{"compound": "tin tetrafluoride", "space_group": "No. 139", "method": "HSE06+D3", "cell length a [Å]": 4.071, "cell parameter along the c axis [Å]": 7.949, "measured": "a = 4.048, c = 7.93 Å (SnF4 type)"}
{"compound": "PbBiO2Cl", "space_group": "Cmcm", "method": "vdW-DF-cx", "cell length a [Å]": 5.628, "lattice parameter b [Å]": 12.253, "cell parameter along the c axis [Å]": 5.585, "measured": "a = 5.627, b = 12.425, c = 5.575 Å (diffraction, on the paper's own axes)"}
{"compound": "Ba2Cu3O4Cl2", "space_group": "I4/mmm", "method": "vdW-DF-cx", "cell length a [Å]": 5.510, "cell parameter along the c axis [Å]": 13.713, "measured": "a = 5.514, c = 13.824 Å (polycrystal, 298 K, XRD Rietveld refinement)"}
{"compound": "BaHgSe2", "space_group": "Pmc21", "method": "revPBE+D3", "cell length a [Å]": 4.339, "lattice parameter b [Å]": 14.875, "cell parameter along the c axis [Å]": 7.575, "measured": "a = 4.358, b = 14.881, c = 7.59 Å (153 K, diffraction, on the paper's own axes)"}
{"compound": "Ni2B", "space_group": "I4/mcm", "method": "DFT (PBEsol)", "cell length a [Å]": 4.922, "cell parameter along the c axis [Å]": 4.213, "measured": "a = 4.99 Å"}
{"compound": "calcite calcium carbonate", "method": "vdW-DF2", "cell length a [Å]": 5.083, "cell parameter along the c axis [Å]": 17.189, "measured": "a = 4.98, c = 17.02 Å (calcite)"}
{"compound": "In3Gd", "space_group": "No. 221", "method": "HSE06+D3", "cell length a [Å]": 4.543, "measured": "a = 4.607 Å (single crystal, 295 K, X-ray diffraction)"}
{"compound": "orthorhombic yttrium orthoaluminate", "method": "rev-vdW-DF2", "cell length a [Å]": 5.342, "lattice parameter b [Å]": 7.405, "cell parameter along the c axis [Å]": 5.195, "measured": "a = 3.68 Å (perovskite, pseudocubic one-formula cell, on the paper's own axes)"}
{"compound": "Ba6Al4(B6O13)(B6O14)(BO3)2", "space_group": "P-1", "method": "HSE06+D3", "cell length a [Å]": 6.979, "lattice parameter b [Å]": 13.795, "cell parameter along the c axis [Å]": 14.640, "α [degrees]": 86.53, "∠(a, c) [degrees]": 89.05, "γ [degrees]": 83.35}
{"compound": "Ca5B3O9F", "space_group": "No. 8", "method": "r2SCAN+D4", "cell length a [Å]": 8.102, "lattice parameter b [Å]": 15.997, "cell parameter along the c axis [Å]": 3.525, "∠(a, c) [degrees]": 100.77, "measured": "a = 8.129, b = 16.051, c = 3.539 Å (diffraction structure determination, on the paper's own axes)"}
{"compound": "orthorhombic BaBr2", "space_group": "Pnma", "method": "revPBE", "cell length a [Å]": 8.493, "lattice parameter b [Å]": 5.226, "cell parameter along the c axis [Å]": 10.324, "measured": "a = 8.276, b = 4.956, c = 9.919 Å (diffraction, on the paper's own axes)"}
{"compound": "NiGd", "space_group": "No. 63", "method": "B3LYP", "cell length a [Å]": 3.766, "lattice parameter b [Å]": 10.192, "cell parameter along the c axis [Å]": 4.409, "measured": "a = 3.764, b = 10.329, c = 4.242 Å (diffraction, on the paper's own axes)"}
{"compound": "Lu5Ge3", "space_group": "P63/mcm", "method": "DFT (PBE)", "cell length a [Å]": 8.296, "cell parameter along the c axis [Å]": 6.218, "measured": "a = 8.24, c = 6.17 Å (hexagonal)"}
{"compound": "calcite-type vanadium borate", "space_group": "No. 167", "method": "HSE06 hybrid DFT", "cell length a [Å]": 4.609, "cell parameter along the c axis [Å]": 14.573, "measured": "a = 4.573, c = 14.32 Å (diffraction)"}
{"compound": "B2 TiNi", "space_group": "Pm-3m", "method": "r2SCAN meta-GGA", "cell length a [Å]": 2.988, "measured": "a = 3.01 Å (B2, approximate value, 50 at.% Ni)"}
{"compound": "2H-molybdenum diselenide", "method": "vdW-DF2", "cell length a [Å]": 3.448, "cell parameter along the c axis [Å]": 13.673, "measured": "a = 3.289, c = 12.96 Å (2H hexagonal, single crystal, single-crystal XRD)"}
{"compound": "elpasolite cesium silver bismuth chloride", "method": "HSEsol", "cell length a [Å]": 10.702, "measured": "a = 10.751 Å (single crystal, 293 K, single-crystal X-ray diffraction)"}
{"compound": "potassium triniobate", "space_group": "No. 63", "method": "DFT (PBEsol)", "cell length a [Å]": 3.793, "lattice parameter b [Å]": 21.298, "cell parameter along the c axis [Å]": 8.927, "measured": "a = 3.799, b = 21.16, c = 8.903 Å (diffraction, on the paper's own axes)"}
{"compound": "chalcopyrite zinc tin arsenide", "method": "SCAN", "cell length a [Å]": 5.849, "cell parameter along the c axis [Å]": 11.746, "measured": "a = 5.851, c = 11.704 Å (chalcopyrite, 298 K)"}
{"compound": "magnesium chromite", "space_group": "No. 227", "method": "PBE0", "cell length a [Å]": 8.323, "measured": "a = 8.321 Å (spinel, quenched from 1300 C)"}
{"compound": "CuPbAsS3", "space_group": "No. 31", "method": "revTPSS", "cell length a [Å]": 7.693, "lattice parameter b [Å]": 8.025, "cell parameter along the c axis [Å]": 8.625, "measured": "a = 7.634 Å (X-ray back-reflection, on the paper's own axes)"}
{"compound": "N6H24Sb4S3O12F12", "space_group": "No. 143", "method": "DFT (PBEsol)", "cell length a [Å]": 17.199, "cell parameter along the c axis [Å]": 7.480, "measured": "a = 17.104, c = 7.543 Å (trigonal, single crystal, 298 K, X-ray diffraction)"}
{"compound": "BaLiB9O15", "space_group": "No. 167", "method": "HSE06+D3", "cell length a [Å]": 10.957, "cell parameter along the c axis [Å]": 16.982, "measured": "a = 10.982, c = 17.067 Å (diffraction)"}
{"compound": "Pb2NbO8Se2Cl", "space_group": "No. 4", "method": "DFT (PBEsol)", "cell length a [Å]": 8.570, "lattice parameter b [Å]": 5.407, "cell parameter along the c axis [Å]": 10.715, "∠(a, c) [degrees]": 111.90}
{"compound": "haydeeite (Cu3MgO6H6Cl2)", "method": "rVV10", "cell length a [Å]": 6.313, "cell parameter along the c axis [Å]": 5.757, "measured": "a = 6.273, c = 5.747 Å (293 K, diffraction)"}
{"compound": "Bi2PbS4", "space_group": "No. 62", "method": "r2SCAN meta-GGA", "remark": "it relaxed far from the starting structure", "cell length a [Å]": 12.222, "lattice parameter b [Å]": 4.055, "cell parameter along the c axis [Å]": 14.765, "measured": "a = 11.742, b = 4.081, c = 14.522 Å (diffraction, on the paper's own axes)"}
{"compound": "C15 Co2Ta", "method": "revPBE", "cell length a [Å]": 6.758, "measured": "a = 6.752 Å (C15)"}
{"compound": "AlB2-type titanium diboride", "method": "vdW-DF2", "cell length a [Å]": 3.044, "cell parameter along the c axis [Å]": 3.303, "measured": "a = 3.03, c = 3.21 Å (AlB2 type)"}
{"compound": "Cu3Ba2NaS5", "space_group": "No. 12", "method": "vdW-DF3-opt2", "cell length a [Å]": 16.418, "lattice parameter b [Å]": 5.511, "cell parameter along the c axis [Å]": 10.296, "∠(a, c) [degrees]": 98.48}
{"compound": "gamma-nickel(II) orthosilicate", "method": "LAK", "cell length a [Å]": 8.111, "measured": "a = 8.02 Å (spinel, high-pressure form)"}
{"compound": "Tl6SI4", "space_group": "No. 128", "method": "r2SCAN meta-GGA", "cell length a [Å]": 9.335, "cell parameter along the c axis [Å]": 9.795, "measured": "a = 9.176, c = 9.588 Å (293 K, diffraction)"}
{"compound": "spinel-type potassium tetracyanocadmate", "method": "r2SCAN+rVV10", "cell length a [Å]": 12.763, "measured": "a = 12.87 Å (H1_1 (spinel type), diffraction)"}